DFT results

NbI5 (P-1)
functional: HSEsol
a: 7.083 Å
b: 7.622 Å
c-axis lattice parameter: 10.302 Å
unit cell angle ∠(b, c): 109.09 °
β: 91.18 °
interaxial angle gamma: 116.03 °
experiment: a = 7.591, b = 10.322, c = 6.977 Å (X-ray diffraction, on the paper's own axes)

LiIn (Fd-3m)
functional: MS2
longitudinal velocity of sound: 3.33 km s⁻¹
transverse sound velocity vt: 1.62 km s⁻¹
θ_Debye: 184 K